Computed values

Cr (Im$\bar{3}$m), at 8 GPa by PET-OMAD-S (machine-learned potential) → V/N 11 A^3/atom; vs experiment: Cr (Im-3m) at ambient pressure: volume 11.99 Å³/atom (diffraction)
NiCuAl2 (P-6m2) by DFT-PBEsol → V/N 13 A^3/atom
wurtzite CdTe (P63mc) by PET-MAD-S 1.6 (machine-learned potential) → V/N 35 A^3/atom; vs experiment: CdTe (F-43m): volume 34.01 Å³/atom (diffraction)
InGaP2 (P4/mmm) by DFT-PBE → V/N 20 A^3/atom